DFT results

Task: estimate the MACE-MPA-0 (machine-learned potential) result for L10 FeNi ((001) biaxial strain, ε = +2.4%).
Answer: V/N 11.7 A^3/atom
As measured, unstrained FeNi (P4/mmm) has a volume of 11.49 Å³/atom (diffraction).

Q: What does DFT (PBE) give for orthorhombic Al8LaCa (#65)?
A: The V/N is 21.3 A^3/atom.

Q: What does r2SCAN meta-GGA give for LiBeP (P4/nmm) (+1% biaxial strain in the (001) plane)?
A: The V/N is 13.2 A^3/atom.
Experiment gives unstrained LiBeP (P4/nmm) a volume of 13.15 Å³/atom (diffraction).

Q: What does PBE+D3(BJ) give for monoclinic Ti2P3I3 (#6)?
A: The V/N is 24.0 A^3/atom.

Task: estimate the DFT (PBE) result for GaAlP2 (P3m1).
Answer: V/N 20.9 A^3/atom

Q: What does revTPSS give for CsCl-type MoTa?
A: The V/N is 16.5 A^3/atom.

Q: What does PBE+D3(BJ) give for tetragonal In3PSb2 (#119) ((001) biaxial strain, ε = +0.5%)?
A: The V/N is 32.2 A^3/atom.

Q: What does DFT-LDA give for InBP2 (P-4m2)?
A: The V/N is 17.1 A^3/atom.